| Crystal | Space group | Case | Method | Remark | Result | expt. |
|---|---|---|---|---|---|---|
| TiMn3Cs2F12 | R-3m, #166 | - | PBE+U | - | highest spin moment of any atom 4.670 μB | - |
| KBiSn2O6 | C2/m | - | PBEsol+U | - | calculated band gap 1.83 eV | - |
| Al2TiBi3O9 | P4/mmm, #123 | - | WC | doubtful | DOS near E_F (about ±0.4 eV) 0.181 states/eV per atom | - |
| Pd2LaAs2 | I4/mmm, #139 | - | GGA-PBE | - | atomic volume 19.9 Å3/atom | - |
| Mn2SeO6 | P42/mnm, #136 | - | r²SCAN | - | highest spin moment of any atom 3.760 μB | - |
| CuPt-ordered InP0.5As0.5 | - | under biaxial strain of +2% in the (0001) plane | GFN1-xTB (tight binding) | - | strain energy E_s 6.574 meV/atom; average of the two in-plane principal stresses (tension taken as positive) 1.921 GPa | - |
| Zr2GeSiO8 | I-4 | - | HSE06@PBE | - | calculated direct gap E_g,dir 6.200 eV | - |
| PbFCl-type BiOBr | - | - | PBE+D3(BJ) | - | static k value 40.1 | - |
| Sn3SrBa2O9 | P-3m1, #164 | - | GGA-PBE | - | average electron effective mass 0.14 mₑ | - |
| InOBr | Pmmn, #59 | uniaxial [010] strain of +4.5% | GW (G₀W₀@PBE) | - | calculated direct gap E_g,dir 3.529 eV | - |
| Mn2Na2AsSb | P4mm, #99 | - | GGA-PBE | not the ground state | total magnetic moment per atom 0.79 μB per atom | - |
| GeSi3C4 | P3m1 | -0.5% biaxial strain in the (0001) plane | HSE06@PBE | - | calculated band gap 2.89 eV | - |
| δ-MoC | - | - | GGA-PBE | - | DOS near E_F (about ±0.2 eV) 0.649 states/eV per atom | - |
| PbBr2 | P63mc, #186 | - | HSE | - | calculated band gap 3.41 eV | PbBr2 (Pnma): band gap = 4.23 eV (from exciton spectrum) |
| WTi | Cmmm, #65 | - | EAM (force field) | - | lowest optical phonon frequency at Γ (imaginary shown as negative) 99.49 cm^-1 | - |
| ordered GaP0.25As0.75 | Cm, #8 | - | r²SCAN | - | calculated band gap 1.24 eV | GaP0.25As0.75 (alloy, F-43m): band gap = 1.72 eV (film, photoluminescence) |